DFT results

At the GFN1-xTB (tight binding) level, W3TaS4Se4 (P3m1) (-0.8% equibiaxial strain in (0001)) shows a volume of 17.5 Å^3/atom. According to SevenNet-0 (machine-learned potential), LaLuO3 (Pnma) has a volume of 14.7 Å^3/atom. Measurements on ZnTe (F-43m) find a volume of 28.08 Å³/atom (diffraction). At the PET-MAD-S 1.6 (machine-learned potential) level, ZnTe (P6_3mc) shows a volume of 28.5 Å^3/atom. At the DFT-PBE level, BeZn3Te4 (Cm) (Cm order with 46% unlike pairs) shows a volume of 27.5 Å^3/atom. According to DFT-PBE, KMoAsCl2 (P-6m2) has a volume of 27.6 Å^3/atom. At the DFT (LDA) level, Ge3SSeTe (P3m1) (-0.75% biaxial strain in the (11-20) plane) shows a volume of 21.8 Å^3/atom. At the DFT (LDA) level, TaPtS4 (P2/m) (at 2 GPa) shows a volume of 17.6 Å^3/atom. At the PET-OMat-S (machine-learned potential) level, Ir2NbMoO8 (Pm) shows a volume of 11.6 Å^3/atom.